Calculated properties

Task: estimate the PET-OMAD-S (machine-learned potential) result for HgPbSeTe in No. 25 (remark: without LO-TO splitting).
Answer: highest optical phonon frequency at Γ 134 1/cm

Q: What does GFN1-xTB (tight binding) give for Ge3Si in R3m (-1.2% biaxial strain in the (11-20) plane)?
A: The total energy per atom referenced to zero strain is 3.032 meV/atom and the mean in-plane normal stress in the tension-positive convention is -1.710 GPa.

Q: What does HSE06@PBE give for a 2D sheet of GeSb₂S₄?
A: The calculated minimum vertical band gap is 0.802 eV.

Q: What does HSE06@PBE give for SiO2 in Fd-3m (+1.2% uniaxial strain along [111])?
A: The calculated energy gap is 7.11 eV.
In experiments on unstrained SiO2 (amorphous, fused silica), the band gap is 9.0 eV (298 K).

Q: What does GGA-PBE give for hexagonal WC in P-6m2 (at 10 GPa)?
A: The calculated energy gap is 0.00 eV.
In the lab, WC (P-6m2) at ambient pressure shows a band gap of 0 eV (a metal, no gap).

Task: estimate the RPBE result for Ni₄Pt₂FeMn in No. 12 (ε_[001] = +0.75%, uniaxial).
Answer: D(E) averaged from about 0.2 eV below to about 0.2 eV above E_F 0.713 states/eV per atom, spin polarization around the Fermi energy -43.95 % and max. atomic spin moment m_s 3.482 μ_B

Q: What does r²SCAN+D3(BJ) give for gray Se?
A: The calculated minimum vertical band gap is 1.268 eV.
When it is measured, the smallest direct gap is 1.95 eV (at an unstated temperature).

Q: What does HSE06@PBE give for ordered InGa₀.₅Al₀.₅S₃ in No. 187?
A: The calculated minimum vertical band gap is 1.317 eV.

Q: What does WC give for LuScGaAlO6 in Cm (remark: doubtful: it includes the strain energy of another functional's geometry)?
A: The E_form is -2.99 eV per atom.

Task: estimate the GGA-PBE result for Sr2RhO2S2 in Imm2 (+3% biaxial strain in the (001) plane).
Answer: a 4.139 Å, cell length b 4.677 Å, length of lattice vector c 14.07 Å, density 4.562 g/cm^3, ⟨d_NN⟩ 2.293 Å and shortest Sr–neighbor distance in the first coordination shell 2.367 Å

Task: estimate the GGA-PBE result for cubic AlP.
Answer: calculated energy gap 1.63 eV
When AlP (F-43m) is measured, the band gap is 2.5 eV.

Task: estimate the GGA-PBEsol result for ordered Hf₀.₅Zr₀.₅VSi₂ in No. 25.
Answer: atomic volume 15.3 Å³/atom

Q: What does r²SCAN+D3(BJ) give for Sn₅MgO₆ in No. 99 (under biaxial strain of +1.5% in the (001) plane, other dimensions fixed)?
A: The calculated energy gap is 0.85 eV.

Q: What does GGA-PBE give for MoSnS₃Se in No. 156 (pressure: 6 GPa)?
A: The calculated energy gap is 0.00 eV.

Task: estimate the AM05 result for Bi₂Pd₂Ba in No. 123.
Answer: D(E) averaged from about 0.2 eV below to about 0.2 eV above E_F 0.519 states/eV per atom

Q: What does GGA-PBE give for M'-type TaYO₄?
A: The calculated minimum vertical band gap is 4.435 eV.
Experiment gives TaYO4 (C2/c) a band gap of 5.0 eV (transmittance).